First-principles data

Within LDA, Cd3Sn3Se2Te4 (C2/m) is found to have a formation enthalpy of -0.29 eV/atom. Within MACE-MPA-0 (machine-learned potential), tetragonal lutetium phosphate (P4/nbm, No. 125) (remark: without LO-TO splitting) is found to have a top zone-centre optical mode of 958 cm⁻¹. Experimentally, LuPO4 (I41/amd) has a highest zone-centre phonon of 1067 cm⁻¹ (295 K, micro-Raman). Within PBEsol, BaSr2Sb2 (P-3m1) (remark: doubtful) is found to have a static dielectric constant κ of 18.2. Ga2S3 (R-3c) (on the lattice of Sc2S3) was studied in AM05, where its theoretical band gap E$_g$ equals 0.00 eV. Experiment gives unstrained Ga2S3 (Cc) a band gap of 2.8 eV. tetragonal TaAgZnIn (P4mm, No. 99) was studied in r2SCAN, where its average DOS within approximately ±0.2 eV of the Fermi level equals 0.286 states/eV per atom and its average v$_F$ equals 6.091 10⁵ m/s. Within PBEsol, rhombohedral Al$_2$B$_4$N$_5$P (R3, No. 146) is found to have an average volume per atom of 8.8 Å3/atom. SrMnCoP2 (I-4m2) was studied in PBEsol, where its wavenumber of the lowest-lying optical phonon at the Brillouin zone centre (negative if imaginary) equals 124.5 cm⁻¹. Within PBEsol, HfAuMg2 (F-43m) (remark: without LO-TO splitting) is found to have a top zone-centre optical mode of 290 cm⁻¹. Bi2WO6 (Aea2) (-2.25% uniaxial strain along [010]) was studied in r2SCAN, where its strain averaged over the two transverse directions equals 0.528 %. monoclinic La$_4$S$_4$TeSe (C2/m, No. 12) was studied in r2SCAN+D4+SOC, where its formation enthalpy equals -2.37 eV/atom. Within PET-MAD-S 1.6+D3(BJ) (machine-learned potential), rhombohedral InAl$_3$N$_4$ (R3m, No. 160) is found to have an average volume per atom of 11.6 Å3/atom. Within BLYP, Al2In3Ga3N8 (P3m1) (remark: doubtful: it includes the strain energy of another functional's geometry) is found to have a formation enthalpy of -0.35 eV/atom. cubic perovskite SrFeO3 (Pm-3m) was studied in HSE06, where its magnetization M equals 0.80 Bohr magnetons per atom. Experiment gives it a saturation moment per atom of 0.7 μB (in a saturating field, 4 K, pulsed-field magnetization along [111]). Within HISS, tetragonal Ti$_2$Co (I4/mmm, No. 139) (remark: without LO-TO splitting) is found to have a top zone-centre optical mode of 344 cm⁻¹. tetragonal YCr$_2$SiP (I4mm, No. 107) was studied in TM (remark: not the ground state), where its average DOS within approximately ±0.2 eV of the Fermi level equals 0.656 states/eV per atom, its spin polarisation of the electronic states near the Fermi level equals 50.86 % and its maximum atom-resolved spin moment equals 1.000 μB. Within PBEsol, monoclinic SrCa$_3$Sn$_2$O$_8$ (Pm, No. 6) is found to have a Voigt–Reuss–Hill shear modulus of 62.51 GPa, a Hill Young's modulus E$_H$ of 160.4 GPa, a maximum phonon frequency at Γ (simulation cell) of 593.7 cm⁻¹, a Ca$_2$SnO$_4$–Sr$_2$SnO$_4$ mixing energy (Pbam endmembers as reference) of 6.128 meV per atom, a ν$_{VRH}$ of 0.283 and a v$_L$ (polycrystal) of 6.368 km/s. CaLa2Se3 (P-3m1) was studied in r2SCAN, where its average volume per atom equals 27.8 Å3/atom. MgAgCl3 (R-3) (+1.5% biaxial strain in the (0001) plane) was studied in r2SCAN, where its static dielectric constant κ equals 8.7. rhombohedral CoPdNi$_2$ (R3m, No. 160) (-1.2% biaxial strain in the (0001) plane) was studied in r2SCAN, where its length of lattice vector a equals 2.547 Å, its cell length c equals 24.93 Å, its volumetric mass density equals 10.05 g/cc, its mean NN distance equals 2.465 Å, its shortest Co–neighbor distance in the first coordination shell equals 2.436 Å and its longest Co bond length in the first coordination shell equals 2.547 Å. Within revPBE0, monoclinic InAlB$_2$N$_4$ (Pm, No. 6) (-1.5% uniaxial strain along [001]) is found to have a theoretical minimum direct energy gap of 4.382 eV. Within PET-OMAD-S (machine-learned potential), monoclinic PbCd$_2$SeS$_2$ (Cm, No. 8) (remark: doubtful: the cell and its end members may not have kept one structure) is found to have a PbCd$_2$S$_3$–PbCd$_2$Se$_3$ mixing energy (Imm2 endmembers as reference) of -0.997 meV per atom. YNbO4 (P2/c) was studied in r2SCAN, where its average volume per atom equals 12.2 Å3/atom. Experimentally, YNbO4 (C2/c) has a volume of 12.36 Å³/atom (diffraction). orthorhombic Ta$_2$WAl$_9$ (Fmmm, No. 69) was studied in HSE06 (remark: doubtful: it includes the strain energy of another functional's geometry), where its formation enthalpy equals -0.31 eV/atom. Within RPA@r2SCAN, KAgC2 (P4/mmm) is found to have a formation enthalpy of 0.29 eV/atom.